{"compound": "tetragonal Ca4ZnO5", "space_group": "I4/mmm", "system": "uniaxial [001] strain of +0.8%", "method": "PBE", "average volume per atom [Å³/atom]": 13.5}
{"compound": "Cu2CdGeO4", "space_group": "P-3m1", "system": "on the lattice of Cu2PbGeO4", "method": "PBE", "average DOS within approximately ±0.2 eV of the Fermi level [states/eV per atom]": 0.596, "spin polarization near EF [%]": -39.08, "largest atomic spin magnetic moment [Bohr magnetons]": 0.210}
{"compound": "WZ InP", "method": "HSE06@PBE", "computed bandgap [eV]": 1.44, "lab value": "InP (P63mc): band gap = 1.42 eV (nanostructure, 300 K, photoluminescence)"}
{"compound": "trigonal Ga3AlN4", "space_group": "P3m1", "method": "GFN1-xTB (tight binding)", "average volume per atom [Å³/atom]": 12.8}
{"compound": "monoclinic MnMoGe2", "space_group": "P21", "method": "revPBE", "total magnetic moment per atom [μ_B/atom]": 0.64}
{"compound": "ScGaN2", "space_group": "P3m1", "system": "+4.5% biaxial strain in the (11-20) plane", "method": "SCAN", "CBM effective mass [mₑ]": 0.21}
{"compound": "ZnSO4", "space_group": "Pnma", "system": "-0.8% uniaxial strain along [010]", "method": "PBEsol", "remark": "doubtful: the cell may not be fully relaxed", "computed bandgap [eV]": 4.03}
{"compound": "tetragonal HgZn3S4", "space_group": "P-4m2", "method": "Stillinger-Weber (force field)", "lowest Γ-point phonon frequency excluding acoustic modes (imaginary reported as negative) [cm-1]": 53.94}
{"compound": "Ge2S3Se", "system": "two-dimensional (2D) nanosheet", "method": "HSE06@PBE", "remark": "doubtful: the step to a band edge, which was taken from another method's bands, may not hold here", "computed lowest direct band-gap energy E_dir [eV]": 0.953}
{"compound": "tetragonal Pr2CuO4", "space_group": "I4/mmm", "method": "WC", "average DOS within approximately ±0.2 eV of the Fermi level [states/eV per atom]": 2.755, "spin polarization near EF [%]": 97.53, "largest atomic spin magnetic moment [Bohr magnetons]": 1.736, "lab value": "ordered moment = 0.4 μB (for Cu, neutron diffraction)"}
{"compound": "trigonal Cu2InGaO4", "space_group": "P-3m1", "method": "PBE", "bulk modulus [GPa]": 130}
{"compound": "monoclinic BiNbBr8", "space_group": "C2/m", "system": "biaxially strained by +0.75% in the (001) plane", "method": "PET-OMat-S+D3(BJ) (machine-learned potential)", "average volume per atom [Å³/atom]": 32.8}
{"compound": "hexagonal Na6CSe", "space_group": "P-6m2", "method": "PBE", "remark": "doubtful: it includes the strain energy of another functional's geometry", "formation energy [eV per atom]": 0.12}
{"compound": "Ga3PAs2", "space_group": "P3m1", "system": "-1.5% biaxial strain in the (0001) plane", "method": "PBE", "lattice parameter a [angstrom]": 3.945, "cell length c [angstrom]": 9.872, "calculated density [g/cc]": 4.866, "average nearest-neighbor distance [angstrom]": 2.416, "shortest Ga–neighbor distance in the first coordination shell [angstrom]": 2.385, "maximum first-shell Ga–neighbour separation r_max [angstrom]": 2.483}
{"compound": "B2 ScAg", "method": "PBE+D2", "C44 [GPa]": 36.34, "Poisson's ratio (Voigt–Reuss–Hill average)": 0.323, "speed of sound (longitudinal, polycrystalline) [km/s]": 4.499, "isotropic aggregate VS [km/s]": 2.302, "Debye temperature from elastic constants [K]": 281.4}
{"compound": "cinnabar-type HgSe", "space_group": "P3221", "method": "LDA", "G_VRH [GPa]": 19.13, "Young's modulus (Voigt–Reuss–Hill average) [GPa]": 50.11, "Poisson's ratio (Voigt–Reuss–Hill average)": 0.310, "lab value": "HgSe (F-43m): shear modulus = 14.8 GPa (isotropic average of measured elastic constants), Poisson's ratio = 0.361 (isotropic average of measured elastic constants)"}
{"compound": "monoclinic In2Ga8As5Sb5", "space_group": "Cm", "method": "PBEsol", "computed bandgap [eV]": 0.00}
{"compound": "tetragonal TaAs", "space_group": "I41md", "system": "+3% biaxial (110) strain at constant perpendicular cell length", "method": "PBEsol", "remark": "without LO-TO splitting", "maximum zone-center phonon frequency (no LO-TO splitting) [cm-1]": 238, "lab value": "unstrained TaAs (non-centrosymmetric body-centred tetragonal, I41md): highest zone-centre phonon = 260.9 cm⁻¹ (single crystal, 300 K, polarized Raman scattering)"}
{"compound": "monoclinic AgSnFe2F9", "space_group": "C2/c", "method": "PBE+U", "largest atomic spin magnetic moment [Bohr magnetons]": 4.410}
{"compound": "KSrIn3P4", "space_group": "P-43m", "method": "PBE", "remark": "without LO-TO splitting", "maximum zone-center phonon frequency (no LO-TO splitting) [cm-1]": 359}
{"compound": "hexagonal TaNbN2", "space_group": "P-6m2", "system": "biaxially strained by -1% in the (0001) plane", "method": "PBE", "average DOS within approximately ±0.2 eV of the Fermi level [states/eV per atom]": 0.187, "avg. Fermi velocity vF [10⁵ m/s]": 4.118, "strain energy [meV per atom]": 5.365, "average in-plane stress (tensile positive) [GPa]": -7.759}
{"compound": "rhombohedral MgHgZn3S5", "space_group": "R3m", "method": "SevenNet-l3i5+D3(BJ) (machine-learned potential)", "formation energy [eV per atom]": -0.84}
{"compound": "Hg4MgSeTe4", "space_group": "I-4", "system": "+1.5% uniaxial strain along [110]", "method": "LDA", "average volume per atom [Å³/atom]": 32.6}
{"compound": "AgCl", "space_group": "F-43m", "method": "PET-OMAD-S (machine-learned potential)", "average volume per atom [Å³/atom]": 25.5, "lab value": "AgCl (Fm-3m): volume = 21.33 Å³/atom (diffraction)"}